First-principles data

Calculations on BaZnGa₂Mg (space group I4̄m2, No. 119) with r²SCAN yield an atomic volume of 23.7 Å^3/atom.
With HSE06, we obtain for LaBiGa₂O₆ (space group R3, No. 146) an atomic volume of 11.9 Å^3/atom.
With r²SCAN, we obtain for ZnGa₂Se₂ (space group R3̄m, No. 166) an atomic volume of 27.2 Å^3/atom.
With MACE-MPA-0 (machine-learned potential), we obtain for CdZn3O4 (space group P-4m2) an elastic stiffness constant C44 of 46.32 GPa, a Poisson's ratio (Voigt–Reuss–Hill average) of 0.371, a longitudinal wave speed c_L in a polycrystal of 5.239 km s⁻¹, an isotropic aggregate V_S of 2.371 km s⁻¹ and a Debye temperature from elastic constants of 334.8 K.
With r²SCAN, we obtain for Li2AgAsS4 (space group I-42m) a total (electronic + ionic) dielectric constant of 7.7.
Calculations on RbNaPtC₂ (space group P3m1, No. 156) with LDA yield a min. optical phonon freq. at Γ (imag. as negative) of 42.12 cm⁻¹.
Calculations on CdPbF₆ (space group R3̄, No. 148) (lattice parameters set to CdRhF₆ values) with HSE06 yield a calculated E_g of 4.53 eV.
Calculations on BaZnGa₂Al (space group I4̄m2, No. 119) ([001] axis strained uniaxially by -1%) with PET-MAD-S 1.6 (machine-learned potential) yield an atomic volume of 22.1 Å^3/atom.
With SevenNet-l3i5 (machine-learned potential), we obtain for Ga₂TaAsO₈ (space group Cmmm, No. 65) (remark: without LO-TO splitting) a highest phonon wavenumber at q = 0 (without LO–TO splitting) of 814 cm⁻¹.
Calculations on In3GaB2P6 (space group P3m1) (on the lattice of In3GaB2As6) with PET-OMat-S+D3(BJ) (machine-learned potential) (remark: without LO-TO splitting) yield a highest phonon wavenumber at q = 0 (without LO–TO splitting) of 683 cm⁻¹.
Calculations on ordered InP₀.₄Sb₀.₆ (space group R3m, No. 160) with PET-MAD-S 1.6 (machine-learned potential) yield a B_0 of 49 GPa.
With revM11, we obtain for Cs₃RbAu₂P₂ (space group Pm, No. 6) a calculated minimum direct band gap of 5.494 eV.
Calculations on lead telluride (space group P6₃/mmc, No. 194) ((112̄0) biaxial strain, ε = +1.2%) with rev-vdW-DF2 yield an atomic volume of 37.0 Å^3/atom. As measured, unstrained PbTe (Fm-3m) has a volume of 29.18 Å³/atom (diffraction).
Calculations on Ga₄P₂BiSb (space group P4̄m2, No. 115) with PET-OMAD-S (machine-learned potential) yield an atomic volume of 24.6 Å^3/atom.
Calculations on L12 Ni3Ge (space group Pm-3m) (-4.5% biaxial strain in the (111) plane) with HSE06 yield an atomic volume of 10.4 Å^3/atom.
With HSE06, we obtain for MgCdSi₂P₄ (space group I4̄, No. 82) a min. optical phonon freq. at Γ (imag. as negative) of 92.54 cm⁻¹.